Simulation summary

SevenNet-0 (machine-learned potential) run on IrRu (P-6m2) finished: V/N = 14.3 Å^3/atom
GGA-PBEsol run on RuOs3GeSn3 (P1) finished: V/N = 16.5 Å^3/atom
GGA-PBEsol run on ordered In0.6Ga0.4P0.4As0.6 (Imm2) finished: V/N = 24.7 Å^3/atom
MACE-MPA-0 (machine-learned potential) run on ordered Al0.5In0.5GaO3 (Cm) finished: V/N = 11.5 Å^3/atom
GGA-PBEsol run on AgCoO2 (R-3m) finished: V/N = 10.7 Å^3/atom
PBE+D3 run on Ca2PbO4 (Pbam) finished: V/N = 14.2 Å^3/atom; vs expt.: volume 13.73 Å³/atom (diffraction)
GGA-PBEsol run on O4VY (I4_1/amd) finished: V/N = 13.1 Å^3/atom; vs expt.: volume 13.28 Å³/atom (diffraction)
GGA-PBEsol run on Al4La3O12Y (Im-3m) finished: V/N = 10.6 Å^3/atom